{"formula": "HfTa3O8", "sg": "Cmmm, orthorhombic", "xc": "DFT-PBE", "remark": "doubtful", "density of states within about 0.4 eV of the Fermi level [states/eV per atom]": 0.804}
{"formula": "FeNi2O4", "sg": "Fd-3m", "case": "-2.25% biaxial strain in the (001) plane, other dimensions held", "xc": "revPBE", "remark": "doubtful", "density of states within about 0.4 eV of the Fermi level [states/eV per atom]": 0.706}
{"formula": "Ni2AuAg", "sg": "C2/m, monoclinic", "case": "antiferromagnetic order between adjacent (010) planes", "xc": "r2SCAN+rVV10", "density of states within about 0.4 eV of the Fermi level [states/eV per atom]": 0.917, "largest spin moment on one atom [μB]": 0.569}
{"formula": "HfTiNbN3", "sg": "Cmcm, orthorhombic", "xc": "DFT-r2SCAN", "density of states within about 0.4 eV of the Fermi level [states/eV per atom]": 0.407}
{"formula": "Au8In3Bi", "sg": "P-6m2, hexagonal", "xc": "WC", "remark": "doubtful", "density of states within about 0.4 eV of the Fermi level [states/eV per atom]": 0.346}
{"formula": "Nb8C3N5", "sg": "Amm2, orthorhombic", "case": "uniaxially strained by +2.25% along [010], zero transverse strain", "xc": "DFT-PBEsol", "density of states within about 0.4 eV of the Fermi level [states/eV per atom]": 0.435, "energy relative to the unstrained cell [meV/atom]": 13.03, "uniaxial stress, positive in tension [GPa]": 17.05}
{"formula": "Hf5N5O2", "sg": "C2/m, monoclinic", "case": "uniaxially strained by -1.5% along [010], zero transverse strain", "xc": "DFT (LDA)", "density of states within about 0.4 eV of the Fermi level [states/eV per atom]": 0.117}
{"formula": "ZrMo3Fe3Ge6", "sg": "Cmm2, orthorhombic", "xc": "DFT-PBEsol", "remark": "not the ground state", "density of states within about 0.4 eV of the Fermi level [states/eV per atom]": 0.603, "spin polarisation near the Fermi level [%]": -23.08, "largest spin moment on one atom [μB]": 2.396}
{"formula": "spinel FeCr2S4", "sg": "Fd-3m", "experiment": "ordered moment = 4.2 μB (for Fe, at 4.2 K, by neutron diffraction, on a powder)", "xc": "LAK", "density of states within about 0.4 eV of the Fermi level [states/eV per atom]": 0.397, "spin polarisation near the Fermi level [%]": 99.97, "largest spin moment on one atom [μB]": 3.514}
{"formula": "TaWMo2Se8", "sg": "Pmm2, orthorhombic", "case": "[100]–[001] shear strain: +3.38%", "xc": "PBE+D3(BJ)", "remark": "doubtful", "density of states within about 0.4 eV of the Fermi level [states/eV per atom]": 0.275}
{"formula": "Ti2NbN3", "sg": "Pmmm, orthorhombic", "case": "[001]–[010] shear strain: +2.25%", "xc": "rSCAN", "density of states within about 0.4 eV of the Fermi level [states/eV per atom]": 0.431}
{"formula": "Hf2ZrNbSe8", "sg": "P-3m1, trigonal", "case": "with the lattice vectors of Hf2ZrNbS8", "xc": "DFT-PBE", "density of states within about 0.4 eV of the Fermi level [states/eV per atom]": 0.285}